Compound	Symmetry	Method	Compression modulus [GPa]	measured
BaAgScSe3	P2_1/m, No. 11	r2SCAN+rVV10	50	-
NbV4B6	Cmmm, No. 65	r2SCAN meta-GGA	289	-
Sr2Ag3Zn4Sn	P-4m2, No. 115	r2SCAN meta-GGA	58	-
Sc3Co2In	P4/mmm	r2SCAN meta-GGA	90	-
Bi2Hg3S2Cl8	C2/m, No. 12	r2SCAN+rVV10	33	-
Sr3Ga3Al	C2/m, No. 12	r2SCAN meta-GGA	38	-
Sr3In2P4	Pnnm, No. 58	r2SCAN+rVV10	49	-
YPtGa3	I4mm	r2SCAN meta-GGA	105	-
TlSnPS4	Pna2_1, No. 33	r2SCAN+rVV10	24	-
BaAu6Ge	R-3m, No. 166	r2SCAN meta-GGA	87	-
Ti3TaGa2C2	P3m1, No. 156	r2SCAN meta-GGA	166	-
Cd6SnO8	Fm-3m, No. 225	r2SCAN meta-GGA	132	-
BaBiCuSe3	P21/m	r2SCAN+rVV10	46	-
LaY2Ag	P4/mmm	r2SCAN meta-GGA	44	-
Zr2Ti3Bi2	C2/m, No. 12	r2SCAN meta-GGA	94	-
Ag(NH3)CN	Pbcm	r2SCAN+rVV10	22	-
lithium iron silicate (Li2FeSiO4)	P2_1/c, No. 14	r2SCAN+U	96	-
Zr5Co4	C2/m, No. 12	r2SCAN meta-GGA	129	-
yttrium monotelluride (YTe)	P6_3/mmc, No. 194	r2SCAN+rVV10	69	YTe (Fm-3m): bulk modulus = 67 GPa (powder, high-pressure energy-dispersive XRD)
Ta3Nb	P4/mmm	r2SCAN meta-GGA	196	-
TiRuIrIn	F-43m, No. 216	r2SCAN meta-GGA	224	-
Ba8Bi4O3	I4/mmm	r2SCAN+rVV10	34	-
C10H10N8Ni	P-1	r2SCAN+rVV10	13	-
LaRhGa3	Cmcm	r2SCAN meta-GGA	100	-
Ba2Pt8P	Amm2, No. 38	r2SCAN meta-GGA	144	-
Ti5In2C3	R-3m, No. 166	r2SCAN meta-GGA	151	-
MgCd7O8	P3m1, No. 156	r2SCAN meta-GGA	106	-
SrRuSi3	I4mm, No. 107	r2SCAN meta-GGA	104	-
BiFe2SnO6	P1, No. 1	r2SCAN+U	150	-
Y8P4Se3	C2/m	r2SCAN meta-GGA	80	-
Sc3RhGa3Si2	P-62m, No. 189	r2SCAN meta-GGA	117	-
Mg2NbRh3	P-3m1, No. 164	r2SCAN meta-GGA	170	-